Nb2MnCoSb2 (R3m, no. 160), neutral Nb monovacancy (10-fold site), 24-atom supercell | DFT (PBE) | theoretical energy gap between occupied and unoccupied states: 0.000 eV
AlSb (F-43m), (110) surface, 6.6 Å film | rVV10 | surface energy γ: 0.71 J/m^2
MnPS3 (C2/m, no. 12), sheet, 1L | hybrid DFT (HSE06) (remark: not the ground state) | electron affinity (EA): 4.32 eV
ordoñezite (ZnSb2O6) | HSE06@PBE | theoretical minimum direct band gap: 2.570 eV [experimental value: band gap 3.31 eV (single crystal, 295 K, UV-vis absorption edge)]